Computed values

According to HSE06, Nb4Ir4Ga2BiSb in I-4, tetragonal (applied [110]–[001] shear of +4.5%) has a calculated band gap of 1.0 eV.
According to HSEsol, In2BiS in R-3m, rhombohedral has a calculated band gap of 0.0 eV.
At the GAM level, Ag3Ni4Si in P4/mmm, tetragonal (under 9 GPa) shows a calculated band gap of 0.0 eV.
At the HSE06 level, FeIn2 in Fddd, orthorhombic (remark: not the ground state) shows a calculated band gap of 0.0 eV.
According to DD-RSH-CAM, C6H10Cl4N4Pt in P-1, triclinic (under 1.5 GPa) has a calculated band gap of 6.1 eV.
At the PBEsol level, SnGe2STe2 in P-3m1, trigonal shows a calculated band gap of 0.0 eV.
According to r2SCAN+D3(BJ), InGa5AsSb5 in P3m1, trigonal (under uniaxial strain of +2.4% in the [0001] direction) (remark: doubtful: the gap is so narrow that the bands may be crossed or inverted) has a calculated band gap of 0.1 eV.
According to AM05, KTaN2 in Fd-3m, cubic has a calculated band gap of 1.6 eV. When KTaN2 (Pbca) is measured, the band gap is 2.5 eV (powder, diffuse reflectance).
At the HSE12s level, TaNbS4 in P-3m1, trigonal (ε_biax = +2% in the (0001) plane, all other strains zero) shows a calculated band gap of 0.0 eV.
According to LDA, La2S2HF in Ama2, orthorhombic has a calculated band gap of 2.0 eV.
At the HSE06+D3 level, Te2Se in R3m, rhombohedral (under 0.5 GPa) shows a calculated band gap of 0.8 eV.
At the LDA (VWN) level, SrNbS3 in Pm-3m, cubic shows a calculated band gap of 0.0 eV.
At the PBEsol level, Hf3SSe3Te2 in Cm, monoclinic shows a calculated band gap of 0.0 eV.
According to HSE06, K4NiPdSe4 in C2/m, monoclinic has a calculated band gap of 1.7 eV.
At the PBE0 level, Pb3Hg3S2Se4 in P-3m1, trigonal (remark: doubtful) shows a calculated band gap of 0.5 eV.
According to PBEsol0, C3H5NTe2 in P-1 (at 1 GPa) has a calculated band gap of 3.3 eV.
According to HSE06+D3, CS2 in P4_2/mnm, tetragonal (under 3 GPa) has a calculated band gap of 3.1 eV.
According to HISS, FeCo3Pt in P2_1/m, monoclinic (biaxially strained by -1.5% in the (001) plane) has a calculated band gap of 0.0 eV.
According to HSE06, SrPdGe3 in I4mm, tetragonal has a calculated band gap of 0.0 eV. In experiments on SrPdGe3 (I4mm), the band gap is 0 eV (BaNiSn3 type, a metal, no gap).
At the mBEEF level, Ca2ZnGe in Fm-3m, cubic shows a calculated band gap of 0.0 eV.
At the HSE06 level, Sn5Se3Te2 in C2/m (at 1.5 GPa) shows a calculated band gap of 0.0 eV.
At the HSE06+D3(BJ) level, Sb2TeSe2 in C2/m, monoclinic shows a calculated band gap of 0.3 eV.
At the PBEsol+DMFT level, MnPtFe6 in P-6m2, hexagonal shows a calculated band gap of 0.0 eV.
At the HSE06+D3(BJ) level, HfZrSeO5 in Pm, monoclinic shows a calculated band gap of 2.0 eV.